DFT results

With r²SCAN, we obtain for CoPtNi2 (P4/mmm) a cell volume per atom of 12.0 Å³ per atom.
Calculations on SrCa2SSe2 (Immm) with vdW-DF-cx yield a cell volume per atom of 26.2 Å³ per atom.
Calculations on BCT-ZnO (under uniaxial strain of +0.8% in the [001] direction) with GGA-PBEsol yield a cell volume per atom of 12.3 Å³ per atom. In experiments on unstrained ZnO (P63mc), the volume is 11.90 Å³/atom (298 K, diffraction).
Calculations on MgP4 (P21/c) with r²SCAN yield a cell volume per atom of 19.7 Å³ per atom. As measured, it has a volume of 19.46 Å³/atom (diffraction).